First-principles data

orthorhombic ZnGeN2 (space group Pna21)
functional: the study of doping limits (r2SCAN+rVV10, against HSE06's band edges)
p-type Fermi level limit above E_v: 1.24 eV
n-type doping limit below the conduction band minimum: 0.00 eV

LaNiI (space group P63/mmc, #194)
functional: r2SCAN+rVV10
remark: the magnetic order is undecided
total magnetic moment per atom: 0.05 μB/atom

Dy3Er2S6 (space group C2/m, #12)
functional: DFT (r2SCAN)
bulk modulus B: 83 GPa

Ba4Bi3 (space group I-43d, #220)
functional: DFT (r2SCAN)
rigidity modulus: 13 GPa
Young modulus: 34 GPa

ErPt5Si (space group P4/mmm, #123)
functional: DFT (r2SCAN)
mass density: 17.09 g cm⁻³
energy above the convex hull of competing phases: -24 meV/atom
DOS at the Fermi level: 0.23 per eV per atom

CaCdO2 (space group Pnma, #62)
functional: hybrid DFT (HSE06)
calculated minimum vertical gap between the valence and conduction bands: 2.12 eV
calculated fundamental gap including spin–orbit effects: 2.02 eV
lab value: Cd0.5Ca0.5O (alloy, Fm-3m): optical gap 2.83 eV

FeB-type NdPt, (001)-oriented surface
functional: DFT (r2SCAN)
workfunction: 2.92 eV

BiO(CH4N2)(CH4PO3N2)(CH5PO3N2)2(OH)2 (space group P1, #1), gap: HSE06, wavelength: 589, thickness: 500
functional: an independent-particle absorption spectrum (r2SCAN, shifted to HSE06's gap)
calculated offset of the absorption edge above E_g: 0.05 eV
index of refraction at 589 nm: 1.73
optical birefringence at 589 nm: 0.238